{"compound": "RbYAl8 intermetallic", "space_group": "C2/m, #12", "system": "(010) in-plane biaxial strain of +1.5%", "method": "DFT-LDA", "longest distance from Rb to its first shell of neighbours [Å]": 4.339, "strain normal to the (010) plane [%]": -1.282}
{"compound": "cesium chromium trichloride", "space_group": "C2/m, #12", "method": "GGA-PBEsol", "remark": "not the ground state", "volume [Å³ per atom]": 27, "experiment": "CsCrCl3 (P63mc): volume 28.38 Å³/atom (diffraction)"}
{"compound": "orthorhombic zinc germanium nitride", "method": "GGA-PBEsol", "lattice constant a [Å]": 5.447, "lattice constant b [Å]": 6.412, "lattice constant c [Å]": 5.189, "density [g/cm³]": 6.085, "mean distance to the nearest neighbour [Å]": 1.899, "shortest distance from Zn to another atom [Å]": 2.020, "experiment": "a = 6.45, b = 5.462, c = 5.193 Å (ordered orthorhombic, wurtzite-derived, powder X-ray diffraction, on the paper's own axes)"}
{"compound": "Cd2HgS3", "space_group": "P3m1", "system": "-1% biaxial strain in the (0001) plane", "method": "PET-OMAD-S (machine-learned potential)", "energy relative to the unstrained cell [meV/atom]": 1.508, "mean in-plane stress, positive in tension [GPa]": -0.958}
{"compound": "CrRu4NbN6 (chromium ruthenium niobium nitride)", "space_group": "P-3m1, #164", "method": "DFT-LDA", "net moment [μB per atom]": 0.1}
{"compound": "L11 PtAg", "method": "r2SCAN meta-GGA", "density of states within about 0.2 eV of the Fermi level [states/eV per atom]": 0.376, "mean Fermi velocity [10⁵ m/s]": 8.987}
{"compound": "AlMoN2 (aluminum molybdenum nitride)", "space_group": "P-3m1, #164", "method": "r2SCAN meta-GGA", "density of states within about 0.2 eV of the Fermi level [states/eV per atom]": 0.274, "mean Fermi velocity [10⁵ m/s]": 6.598}
{"compound": "Na2Ga2S3Se", "space_group": "Pm, #6", "system": "in the In2Ga2S3Se lattice", "method": "GGA-PBEsol", "calculated band gap [eV]": 0.3}
{"compound": "SiGe", "space_group": "Pm, #6", "system": "under uniaxial strain of -3% in the [001] direction", "method": "GGA-PBEsol", "energy relative to the unstrained cell [meV/atom]": 8.619, "uniaxial stress, positive in tension [GPa]": -4.208}
{"compound": "SrAgNiAs2", "space_group": "I-4m2", "system": "+2% biaxial strain in the (001) plane, other dimensions held", "method": "GGA-PBEsol", "remark": "without LO-TO splitting", "top optical phonon [cm⁻¹]": 208}
{"compound": "3C-silicon carbide", "system": "under uniaxial strain of +1% in the [110] direction", "method": "GFN1-xTB (tight binding)", "volume [Å³ per atom]": 11, "experiment": "unstrained SiC (F-43m): volume 10.35 Å³/atom (diffraction)"}
{"compound": "Ta3TiSi8 (tantalum titanium silicide)", "space_group": "C222, #21", "system": "under uniaxial strain of -2.4% in the [010] direction", "method": "r2SCAN meta-GGA", "longest distance from Si to its first shell of neighbours [Å]": 3.212, "mean transverse strain [%]": 0.841}
{"compound": "L12 Mg3Sn", "method": "r2SCAN meta-GGA", "bulk modulus [GPa]": 49}
{"compound": "In7P6As", "space_group": "Imm2, #44", "system": "under uniaxial strain of -1% in the [001] direction", "method": "GGA-PBE", "calculated band gap [eV]": 0.3}
{"compound": "ZnIn2SiO6", "space_group": "R-3", "method": "GGA-PBE", "calculated smallest direct gap [eV]": 1.603}
{"compound": "KNaFeF4", "space_group": "Amm2", "method": "PBE0", "remark": "doubtful: the run may have ended in a false, metastable or unconverged electronic or spin state", "calculated band gap [eV]": 3.8}
{"compound": "In5GaAs5Sb", "space_group": "P3m1, #156", "method": "PET-MAD-S 1.6 (machine-learned potential)", "volume [Å³ per atom]": 29}
{"compound": "Si2GeSn", "space_group": "P3m1, #156", "system": "(0001) in-plane biaxial strain of -3%", "method": "rVV10", "density of states within about 0.2 eV of the Fermi level [states/eV per atom]": 0.310, "energy relative to the unstrained cell [meV/atom]": 15.93, "mean in-plane stress, positive in tension [GPa]": -3.260}
{"compound": "wurtzite indium nitride", "system": "+3% biaxial strain parallel to (0001), zero out-of-plane strain", "method": "HSEsol", "remark": "doubtful: the step to a band edge, which was taken from another method's bands, may not hold here", "calculated smallest direct gap [eV]": 0.375, "experiment": "unstrained InN (wurtzite, P63mc): band gap 0.69 eV (298 K)"}
{"compound": "Sn2HfTiO6 (tin hafnium titanium oxide)", "space_group": "Pmm2, #25", "method": "r2SCAN meta-GGA", "calculated smallest direct gap [eV]": 1.873}
{"compound": "GaAlO3", "space_group": "R3c", "system": "-1% biaxial strain in the (0001) plane", "method": "HSE06@PBE", "calculated band gap [eV]": 5.5, "experiment": "GaAlO3 (alloy, R-3c): band gap 6.45 eV (film, XPS energy-loss onset)"}
{"compound": "RuCoNi2Si8 (ruthenium cobalt nickel silicide)", "space_group": "P4mm, #99", "system": "(100) in-plane biaxial strain of -3%", "method": "PET-OMat-S (machine-learned potential)", "volume [Å³ per atom]": 13}
{"compound": "In2PAs", "space_group": "R3m, #160", "system": "(0001) in-plane biaxial strain of +1.5%", "method": "DFT-LDA", "remark": "doubtful: the gap is so narrow that the bands may be crossed or inverted", "calculated smallest direct gap [eV]": 0.049}
{"compound": "Cd2SeTe", "space_group": "R-3m, #166", "method": "BLYP", "density of states within about 0.2 eV of the Fermi level [states/eV per atom]": 0.380, "mean Fermi velocity [10⁵ m/s]": 3.791}